DFT results

| Crystal | Space group | Case | Method | Remark | Result | experiment |
|---|---|---|---|---|---|---|
| ordered Sn₀.₂₅Ge₀.₂₅Si₀.₅O₂ | Pm, no. 6 | Al_Si (site 1 of 2), with 12.5% aluminum | r²SCAN | - | unit-cell edge length a 4.372 Å; unit cell dimension b 2.873 Å; cell parameter along the c axis 8.880 Å; average bond length at the dopant site (6 nearest neighbors) 1.906 Å; relative change in mean atomic volume 0.958 % | - |
| Sr₃Fe₂O₅Cl₂ | I4/mmm, no. 139 | - | PBEsol | not the ground state | unit-cell edge length a 3.867 Å; cell parameter along the c axis 23.69 Å | a = 3.938, c = 23.69 Å (diffraction) |
| SrPdZnSi₂ | I4̄m2, no. 119 | - | PBE | - | unit-cell edge length a 4.259 Å; cell parameter along the c axis 10.34 Å; mass per unit volume 5.587 g/cm³; mean NN distance 2.632 Å; minimum interatomic distance 2.422 Å | - |
| copper(I) iodide | R3m, no. 160 | - | PBEsol | - | unit-cell edge length a 4.196 Å; cell parameter along the c axis 41.29 Å | - |